Calculated properties

Q: What does r2SCAN give for an antimony substitutional on silicon (site 2 of 3) in tetragonal GeSi7 (I-42m, no. 121) (on 1 of 28 sublattice sites)?
A: The unit cell dimension a is 5.502 Å, the c is 10.95 Å, the average distance from the dopant site to its 4 nearest neighbors is 2.567 Å and the relative change in mean atomic volume is 1.540 %.

Task: estimate the PBEsol result for a (110) film of PtNiAl2 (ca. 8 Å thick, outermost aluminum exchanged for titanium).
Answer: vacuum work function 4.1 eV

Q: What does r2SCAN give for the (0001) surface of WCuAl (P3112) (10.6 Å film)?
A: The surface formation energy is 1.8 J/m².

Q: What does r²SCAN0 give for chalcopyrite silver gallium telluride?
A: The V/N is 30 Å³ per atom.
As measured, it has a volume of 29.51 Å³/atom (diffraction).

Task: estimate the HSE06 result for a (110) film of Zr3Fe2Rh (t_film ≈ 9 Å, surface ∥ parent {110}_cubic, outermost Fe → Co) (remark: doubtful).
Answer: vacuum work function 3.9 eV

Task: estimate the r2SCAN result for the (1 0 0) tetragonal WRuNi2 surface (I4/mmm, no. 139) (5.4 Å thick).
Answer: calculated energy band gap 0.0 eV

Task: estimate the vdW-DF-cx result for the (0 1 0) monoclinic CdZnSSe surface (Pm, no. 6) (14.1 Å thick).
Answer: calculated energy band gap 1.7 eV
Experimentally, Cd0.5Zn0.5S0.5Se0.5 (wurtzite, P63mc) has a band gap of 2.43 eV (film, 300 K, optical transmission).

Q: What does HSE06 give for neutral interstitial tin in cubic antiperovskite Ba3SnN (supercell of 40 atoms)?
A: The average DOS within approximately ±0.4 eV of the Fermi level is 0.696 states/eV per atom.

Q: What does PBEsol give for a neutral Fe vacancy (next to 8 Fe) in Fe6AlSn (P4/mmm) (32-atom cell)?
A: The average DOS within approximately ±0.4 eV of the Fermi level is 0.894 states/eV per atom, the spin polarization near EF is -36.46 %, the total spin magnetic moment of the cell is 46.72 Bohr magnetons and the largest atomic spin magnetic moment is 2.612 Bohr magnetons.

Task: estimate the r2SCAN result for the (110) surface of Mg2AuAg (Fm-3m) (18.5 Å film).
Answer: surface formation energy 0.9 J/m²

Task: estimate the r2SCAN result for the (1 0 0) orthorhombic Tl2TiO3 surface (Pnma, no. 62) (12.6 Å thick).
Answer: average distance from each atom to its closest neighbor 2.040 Å, slab thickness between the outermost nuclei 11.84 Å and shortest nearest-neighbor distance 1.796 Å

Q: What does MACE-MPA-0 (machine-learned potential) give for Nb4Mn4Ru4Al3Ga (P-43m)?
A: The bulk modulus B0 is 208 GPa.

Q: What does PBEsol give for the (001) surface of Pd2AuCu2 (C2/m) (8.6 Å film)?
A: The surface formation energy is 1.9 J/m².

Task: estimate the PBEsol result for CoCuIn3 (P3m1).
Answer: average DOS within approximately ±0.4 eV of the Fermi level 0.431 states/eV per atom

Task: estimate the r2SCAN result for a tin substitutional on tungsten in χ-WCo3 (on 1 of 6 sublattice sites) (remark: doubtful).
Answer: total spin magnetic moment of the cell 8.247 Bohr magnetons and largest atomic spin magnetic moment 0.630 Bohr magnetons

Q: What does PBEsol give for Mn substituting for Fe in FeCo3PtNi3 (R-3m) (1 in 4)?
A: The average DOS within approximately ±0.4 eV of the Fermi level is 1.161 states/eV per atom, the spin polarization near EF is -47.50 %, the total spin magnetic moment of the cell is 39.96 Bohr magnetons and the largest atomic spin magnetic moment is 3.322 Bohr magnetons.

Q: What does HSE06 give for a neutral vacancy on the titanium sublattice (site 2 of 3) in trigonal Ti10Si7 (P-31m, no. 162) (supercell of 34 atoms)?
A: The average DOS within approximately ±0.4 eV of the Fermi level is 0.528 states/eV per atom.

Task: estimate the r2SCAN result for a neutral vacancy on the nickel sublattice in tetragonal Ti2Ni (I4/mcm, no. 140) (supercell of 24 atoms).
Answer: average outward breathing displacement of the defect's nearest neighbours -0.007 Å and maximum change in position of a host atom 0.022 Å

Q: What does MEAM (force field) give for tetragonal MnFe2Co3 (P4/mmm, no. 123) (remark: without LO-TO splitting)?
A: The highest phonon wavenumber at q = 0 (without LO–TO splitting) is 288 cm⁻¹.

Task: estimate the HSE06 result for a (0001) slab of trigonal Sr3As2 (strontium arsenide) (P-3m1, no. 164) (13.5 Å thick).
Answer: electron affinity (EA) 1.6 eV

Task: estimate the PBEsol result for a silicon substitutional on germanium (5-fold site) in tetragonal LaNiGe3 (I4mm, no. 107) (on 1 of 15 sublattice sites).
Answer: average DOS within approximately ±0.4 eV of the Fermi level 0.278 states/eV per atom

Task: estimate the vdW-DF-C09 result for a sheet of monoclinic TaSnSe4 (C2/m, no. 12) (3 layers thick).
Answer: average DOS within approximately ±0.2 eV of the Fermi level 0.419 states/eV per atom

Task: estimate the r²SCAN+rVV10 result for a rhodium substitutional on nickel in wolframite-type nickel molybdate (P2/c, no. 13) (on 1 of 4 sublattice sites) (remark: not the ground state).
Answer: substitution energy 1.5 eV

Q: What does PBEsol give for the (10-10) surface of Ca3PdIn3Ge2 (P-62m) (6.3 Å film)?
A: The average DOS within approximately ±0.2 eV of the Fermi level is 0.905 states/eV per atom.